DFT results

Within PET-OMAD-S+D3(BJ) (machine-learned potential), F<sub>2</sub>OTe (Pca2<sub>1</sub>) is found to have a volume of 15.4 Å³ per atom. Measurements on F2OTe (P21) find a volume of 15.07 Å³/atom (diffraction).
Al<sub>3</sub>PSb<sub>2</sub> (I-4m2) (1.5 GPa) was studied in r2SCAN, where its lowest optical phonon at the zone centre (negative if imaginary) equals 65.81 cm⁻¹, its mean lattice thermal conductivity at 300 K equals 33.07 W/(m K), its lattice thermal conductivity across the c axis at 300 K equals 36.46 W/(m K) and its mean lattice thermal conductivity at 300 K with a single isotope of each element equals 33.75 W/(m K).
dehydroxylated pyrophyllite (Al<sub>2</sub>O<sub>11</sub>Si<sub>4</sub>) ((001) in-plane biaxial strain of +2.25%, no out-of-plane cell relaxation) was studied in TM, where its calculated band gap equals 4.11 eV.
rock-salt CaSe (Fm-3m) was studied in PBEsol, where its bulk modulus equals 52 GPa. In experiments on it, the bulk modulus is 52 GPa (298 K, isothermal).